Calculated properties

LaCu2Ge2 (P4/nmm) / r2SCAN meta-GGA / unscreened plasma frequency: 4.46 eV / root-mean-square Fermi velocity: 6.24 ×10⁵ m/s / ρλ: 16.4 ×10⁻¹⁶ Ω m² / lowest free-carrier plasma energy: 3.79 eV / maximum Drude plasma frequency: 4.76 eV / ρλ along the most favorable axis: 14.4 ×10⁻¹⁶ Ω m²
tetragonal La2SrTe4 (I-42d, tetragonal) / r²SCAN shifted to the HSE06 gap with spin–orbit coupling / computed absorption onset relative to the band gap: 0.27 eV / E_onset (direct absorption, α = 10/μm): 2.37 eV / direct absorption coefficient at 589 nm: 3.7 per μm / η_max of an ideal 0.5 μm thick solar cell (direct transitions only): 21.9 %
Sr3Rh7Ga2 (R-3m) / r2SCAN meta-GGA / E_form: -0.50 eV/atom
triclinic C11H10BF2IN2 (P-1, triclinic) / r²SCAN+rVV10 / ⟨V_Bader⟩(C): 9.8 Å3 / ⟨V_Bader⟩(H): 6.5 Å3 / ⟨V_Bader⟩(B): 1.2 Å3 / ⟨V_Bader⟩(N): 11.7 Å3 / ⟨V_Bader⟩(I): 47.7 Å3 / ⟨V_Bader⟩(F): 15.4 Å3
orthorhombic MnAgTe2 (Ibam, orthorhombic) / r²SCAN+rVV10 / unscreened plasma frequency: 2.44 eV / root-mean-square Fermi velocity: 4.67 ×10⁵ m/s / ρλ: 40.5 ×10⁻¹⁶ Ω m² / lowest free-carrier plasma energy: 2.21 eV / maximum Drude plasma frequency: 2.68 eV / ρλ along the most favorable axis: 32.7 ×10⁻¹⁶ Ω m²
rhombohedral Cr2MnZnO6 (R3, rhombohedral) / HSE06 hybrid DFT / computed Eg: 2.79 eV
monoclinic Pd2Ca2Sr (C2/c, monoclinic) / r2SCAN meta-GGA / unscreened plasma frequency: 2.78 eV / root-mean-square Fermi velocity: 4.21 ×10⁵ m/s / ρλ: 28.4 ×10⁻¹⁶ Ω m² / lowest free-carrier plasma energy: 2.33 eV / maximum Drude plasma frequency: 3.07 eV / ρλ along the most favorable axis: 23.6 ×10⁻¹⁶ Ω m²
tetragonal RhCoV2 (P4/mmm, tetragonal) / r2SCAN meta-GGA / N(EF): 1.02 per eV per atom
GdIr3B2 (P6/mmm) / r2SCAN meta-GGA / imaginary part of the interband dielectric function at 0.5 eV: 13 / imaginary part of the interband dielectric function at 0.75 eV: 13 / imaginary part of the interband dielectric function at 1 eV: 16 / imaginary part of the interband dielectric function at 1.25 eV: 21 / imaginary part of the interband dielectric function at 1.5 eV: 20 / imaginary part of the interband dielectric function at 2 eV: 19
monoclinic GaIn3Pt (C2/m, monoclinic) / r2SCAN meta-GGA / reflectance at a wavelength of 450 nm: 72 % / reflectance at a wavelength of 550 nm: 73 % / reflectance at a wavelength of 633 nm: 72 % / reflectance at a wavelength of 650 nm: 72 %
tetragonal CH14CoN11O7 (I41md, tetragonal) / r²SCAN+rVV10 shifted to the HSE06 gap / long-wavelength refractive index: 1.76 / high-frequency dielectric constant: 3.09 / index of refraction at 589 nm: 1.80 / optical anisotropy Δn in the long-wavelength limit: 0.153 / 589 nm birefringence: 0.190 / Abbe coefficient: 24
monoclinic SnIn2Sr (P21/m, monoclinic) / r2SCAN meta-GGA / elastic tensor component C46: -6.2 GPa
CsTl2NpI8 (P-1) / r²SCAN+U / 5p orbital population per Cs atom (occupied states): 6.0 / centroid of the occupied Cs 5p PDOS (EF = 0): -8.46 eV / 6s orbital population per Tl atom (occupied states): 2.0 / centroid of the occupied Tl 6s PDOS (EF = 0): -4.81 eV / 6p orbital population per Tl atom (occupied states): 0.9 / 6d orbital population per Np atom (occupied states): 2.3
monoclinic BiS2 (P21, monoclinic) / r²SCAN+rVV10 shifted to the HSE06 gap / computed absorption onset relative to the band gap: 0.08 eV / E_onset (direct absorption, α = 10/μm): 2.05 eV / direct absorption coefficient at 589 nm: 13 per μm / η_max of an ideal 0.5 μm thick solar cell (direct transitions only): 28.7 %
Pb2TbUS6 (R3) / HSE06 hybrid DFT (remark: 4f levels left out) / computed Eg: 2.18 eV
Sr2Rh2Sb (C2/c) / r2SCAN meta-GGA / real dielectric function ε1(633 nm): -0.88 / imaginary part of the dielectric function at 633 nm: 15
Zn3V2O8 (Cmce) / r2SCAN meta-GGA / ⟨V_Bader⟩(Zn): 8.5 Å3 / ⟨V_Bader⟩(V): 7.5 Å3 / ⟨V_Bader⟩(O): 12.9 Å3
orthorhombic W2ZrB4 (Immm, orthorhombic) / r2SCAN meta-GGA / N(EF): 0.28 per eV per atom
BaH2P2O6·2H2O (C2221) / r2SCAN meta-GGA / zz component of the Ba electric-field-gradient tensor in its principal axis system: -3.79 ×10²¹ V/m² / ηQ(Ba): 0.73 / size of the Ba NMR quadrupolar coupling CQ: 21.6 MHz / highest Ba NQR frequency: 11.7 MHz / zz component of the P electric-field-gradient tensor in its principal axis system: 3.32 ×10²¹ V/m² / ηQ(P): 0.18
orthorhombic Ga9Mg2La3 (Immm, orthorhombic) / r2SCAN meta-GGA / average net Bader charge per La atom: 1.31 e / average net Bader charge per Mg atom: 1.47 e / average net Bader charge per Ga atom: -0.76 e
rhombohedral Y2CaK7B15O30 (R32, rhombohedral) / r2SCAN meta-GGA / average net Bader charge per K atom: 0.89 e / average net Bader charge per Ca atom: 1.65 e / average net Bader charge per Y atom: 2.33 e / average net Bader charge per B atom: 2.42 e / average net Bader charge per O atom: -1.63 e
Ti2TaW6 (C2/m) / r2SCAN meta-GGA / real dielectric function ε1(633 nm): -1.7 / imaginary part of the dielectric function at 633 nm: 25
rhombohedral AgPd2B (R-3m, rhombohedral) / r2SCAN meta-GGA / bulk modulus B0: 132 GPa
Zn5Ga4Al2 (C2/m) / r2SCAN meta-GGA / shear modulus μ: 25.1 GPa / Young's modulus (Y): 67.5 GPa / Poisson's ratio σ: 0.35 / crystallographic density Dx: 6.08 g/cm^3 / bulk modulus under hydrostatic loading: 72.4 GPa / universal anisotropy index A^U: 0.51
orthorhombic BiPbO2Cl (Cmcm, orthorhombic) / GW (G₀W₀@r²SCAN) / computed Eg: 3.49 eV; vs observed: optical gap = 2.45 eV (at an unstated temperature, by diffuse reflectance, on a powder)
monoclinic IrYCaGe2 (C2/m, monoclinic) / r2SCAN meta-GGA / N(EF): 0.34 per eV per atom
trigonal CoNaS2 (P-3m1, trigonal) / r2SCAN meta-GGA / CBM effective mass: 0.72 m_e
monoclinic Au4Ag3Pd2 (C2/m, monoclinic) / r2SCAN meta-GGA / atomic volume: 16.8 Å3/atom
monoclinic Ti3Hf2C4 (C2/m, monoclinic) / r2SCAN meta-GGA / average interband ε₂ between 800 and 2500 nm: 19
C8H8N2O2 (P-1) / r²SCAN+rVV10 / 2p orbital population per C atom (occupied states): 2.8 / occupied C 2p band center relative to the valence band maximum: -4.77 eV / 1s orbital population per H atom (occupied states): 0.7 / occupied H 1s band center relative to the valence band maximum: -5.49 eV / 2p orbital population per O atom (occupied states): 4.4 / occupied O 2p band center relative to the valence band maximum: -3.50 eV
monoclinic C5H5NO3SZn (P21/c, monoclinic) / r²SCAN+rVV10 shifted to the HSE06 gap / E_onset (direct absorption, α = 1/μm): 4.35 eV / computed absorption onset relative to the band gap: 0.30 eV / E_onset (direct absorption, α = 10/μm): 5.37 eV / direct absorption coefficient at 589 nm: 0.00 per μm / η_max of an ideal 0.5 μm thick solar cell (direct transitions only): 0.0 %
jervisite (ScNaSi2O6) / r2SCAN meta-GGA / shear modulus μ: 64.3 GPa / Young's modulus (Y): 162 GPa / Poisson's ratio σ: 0.26 / crystallographic density Dx: 3.21 g/cm^3 / bulk modulus under hydrostatic loading: 110 GPa / universal anisotropy index A^U: 0.52